Calculated properties

PBE predicts that tetragonal MnZnF4 (I41/a) (remark: not the ground state) has a net spin moment of 0.83 μB per atom.
PBE predicts that LiNbO3-type iron(II) titanate has a net spin moment of 0.00 μB per atom.
SCAN gives monoclinic MnZnO2 (Pm) (at the lattice parameters of CoZnO2) a net spin moment of 0.00 μB per atom.
r2SCAN predicts that rhombohedral YFe3 (R-3m) (uniaxial strain ε = -0.75% along [0001]) has a net spin moment of 1.63 μB per atom. In experiments on unstrained YFe3 (R-3m), the saturation moment per atom is 1.31 μB.
r2SCAN predicts that rhombohedral BiFeO3 (bismuth ferrite) (R3m) (P = 12 GPa) has a net spin moment of 0.72 μB per atom. In the lab, BiFeO3 (perovskite) shows a saturation moment per atom of 0.01 μB (in a saturating field, 5 K, weak ferromagnetism of canted antiferromagnet, epitaxial film, SQUID magnetometry).
LDA predicts that rutile VO2 (P42/mnm) (spins alternating (101) planes) has a net spin moment of 0.00 μB per atom.
LDA predicts that rhombohedral MgFeO2 (R-3m) (uniaxial strain ε = +3% along [1-100]) has a net spin moment of 1.00 μB per atom.
PBE predicts that cubic LaFeO3 (lanthanum ferrite) (Pm-3m) (at the lattice parameters of LaAlO3) has a net spin moment of 0.55 μB per atom. As measured, unstrained LaFeO3 (orthorhombic perovskite, Pnma) has a saturation moment per atom of 0.0088 μB (single crystal, in a saturating field, weak ferromagnetic moment of canted antiferromagnet, bulk).
r2SCAN predicts that CoNi2Al3 (P4/mmm) has a net spin moment of 0.09 μB per atom.
PBE gives Fe (I4/mmm) (+2.4% uniaxial strain along [001]) a net spin moment of 0.00 μB per atom. When Fe (bct, I4/mmm) is measured, the saturation moment per atom is 2.2 μB (40 K, 0.8 nm film on MgO(001), Au capped, polarised neutron reflection).
PBE predicts that trigonal CrMnSTe (P3m1) has a net spin moment of 0.23 μB per atom.
PBEsol predicts that rhombohedral InSbNi2O6 (R3) (+1% (0001) biaxial strain) has a net spin moment of 0.00 μB per atom.
PBE predicts that orthorhombic VTaSe4 (Cmmm) (uniaxial strain ε = +0.75% along [001]) has a net spin moment of 0.29 μB per atom.
vdW-DF-cx gives tetragonal La2FeAlO6 (P4/mmm) a net spin moment of 0.25 μB per atom.
PBE+D3(BJ) gives V2TaMoS8 (P-6m2) (+1.5% biaxial strain in the (0001) plane) a net spin moment of 0.16 μB per atom.
mBJ gives monoclinic CuMn2AsSe4 (Cm) a net spin moment of 0.00 μB per atom.